DFT results

tetragonal thallium indium ditelluride (space group I4/mcm, #140) by WC => average volume per atom 31 Å^3/atom [measured: volume = 32.28 Å³/atom (diffraction)]
Pb2CdI6 (space group P-31m, #162), under biaxial strain of -2.25% in the (0001) plane by PET-OMAD-S+D3(BJ) (machine-learned potential) => average volume per atom 35 Å^3/atom